First-principles data

With GW (G0W0 from PBE), we obtain for LiOH in R3m (-1.5% uniaxial strain along [0001]) a theoretical band gap of 7.77 eV. When CsCdBr3 (P63/mmc) is measured, the optical gap is 4.1 eV (experimental value quoted from earlier work). Calculations on cubic perovskite CsCdBr3 in Pm-3m with HSE06@PBE yield a theoretical band gap of 1.75 eV.